Computed values

With MACE-MPA-0 (machine-learned potential), we obtain for tetragonal B2MgN4Si (space group I-42m) (remark: without LO-TO splitting) a highest-frequency Γ mode without LO–TO splitting of 908 1/cm.
Calculations on monoclinic Al2As3Ga3P2 (space group Cm) with MACE-MPA-0 (machine-learned potential) (remark: without LO-TO splitting) yield a highest-frequency Γ mode without LO–TO splitting of 410 1/cm.
Calculations on monoclinic Si2Sn (space group C2/m) with GGA-PBEsol (remark: without LO-TO splitting) yield a highest-frequency Γ mode without LO–TO splitting of 492 1/cm.
With r²SCAN, we obtain for hexagonal NZr3 (space group P6322) (remark: without LO-TO splitting) a highest-frequency Γ mode without LO–TO splitting of 493 1/cm.
Experiment gives InAs (zincblende, F-43m) a highest zone-centre phonon of 217.4 cm⁻¹ (300 K, polarized micro-Raman). Calculations on tetragonal indium monoarsenide (space group P4/nmm) with r²SCAN+D3(BJ) (remark: without LO-TO splitting) yield a highest-frequency Γ mode without LO–TO splitting of 192 1/cm.
Calculations on orthorhombic bismuth indate (space group Pna21) (+2.4% biaxial strain in the (001) plane, other dimensions held) with r²SCAN (remark: without LO-TO splitting) yield a highest-frequency Γ mode without LO–TO splitting of 561 1/cm.
With HSE06, we obtain for rhombohedral manganese(II) metasilicate (space group R-3) (remark: without LO-TO splitting) a highest-frequency Γ mode without LO–TO splitting of 801 1/cm.
Calculations on Ti2HgCl4 (space group C2/m) (at 1 GPa) with rVV10 (remark: without LO-TO splitting) yield a highest-frequency Γ mode without LO–TO splitting of 384 1/cm.
With GGA-PBEsol, we obtain for orthorhombic CsI3Zn (space group Cmc21) (at 1.5 GPa) (remark: without LO-TO splitting) a highest-frequency Γ mode without LO–TO splitting of 203 1/cm.
Calculations on tetragonal Pd4Se (space group P-421c) (+3.6% uniaxial strain along [001]) with HSE06 (remark: without LO-TO splitting) yield a highest-frequency Γ mode without LO–TO splitting of 229 1/cm.
As measured, unstrained SnO2 (rutile (cassiterite), P42/mnm) has a highest zone-centre phonon of 773 cm⁻¹ (Raman). Calculations on cassiterite (tin(IV) oxide) (+1.6% uniaxial strain along [110], other dimensions held) with PET-OMat-S (machine-learned potential) (remark: without LO-TO splitting) yield a highest-frequency Γ mode without LO–TO splitting of 687 1/cm.
With MACE-MPA-0 (machine-learned potential), we obtain for tetragonal CLaSn (space group P4/nmm) (remark: without LO-TO splitting) a highest-frequency Γ mode without LO–TO splitting of 446 1/cm.